[r2SCAN meta-GGA] Ag3BiO4 in I-42m: volume = 17.3 Å^3/atom
[HSE06 hybrid DFT] HfWV2Si4 in Pmm2: volume = 14.5 Å^3/atom
[vdW-DF3-opt2] Sc2NiCu2 in I4/mmm: volume = 15.0 Å^3/atom
[PET-OMat-S (machine-learned potential)] In2Al3As4Sb in Imm2: volume = 27.0 Å^3/atom
[r2SCAN+D3(BJ)] CBrAs in R3m: volume = 29.8 Å^3/atom
[DFT (PBEsol)] Sr2CoWO6 in Fm-3m: volume = 12.1 Å^3/atom [experimental value: Sr2CoWO6 (P21/c): volume 12.39 Å³/atom (diffraction)]
[HSE06+D3] In2Ga4Te5Se in Cm, +3% biaxial strain in the (010) plane: volume = 33.3 Å^3/atom
[DFT (PBEsol)] Pd8In in I4/mmm: volume = 15.0 Å^3/atom
[EAM (force field)] TiW8 in I4/mmm: volume = 16.0 Å^3/atom
[r2SCAN+D3(BJ)] C28H20N2O2S2 in P21/c: volume = 9.8 Å^3/atom [experimental value: volume 10.08 Å³/atom (123 K, diffraction)]
[PET-OMat-S (machine-learned potential)] NaLaIn2I6 in R3: volume = 46.8 Å^3/atom
[DFT (PBEsol)] IrSe2 in P42/mnm: volume = 20.4 Å^3/atom [experimental value: IrSe2 (Pnma): volume 19.35 Å³/atom (diffraction)]
[DFT (PBEsol)] Cr3Te2Se2 in C2/m: volume = 21.4 Å^3/atom
[rVV10] C2H4N2S2 in P21/c: volume = 12.1 Å^3/atom
[MS-PBEl] In2Ga3P4Sb in R3m (remark: doubtful: the cell isn't fully relaxed): volume = 24.6 Å^3/atom
[EAM (force field)] TiW7 in P4/mmm: volume = 16.0 Å^3/atom